DFT results

1. AlF3 (space group Cmmm): r²SCAN average volume per atom 12.5 A^3/atom; vs lab value: AlF3 (R-3c): volume = 10.92 Å³/atom (diffraction)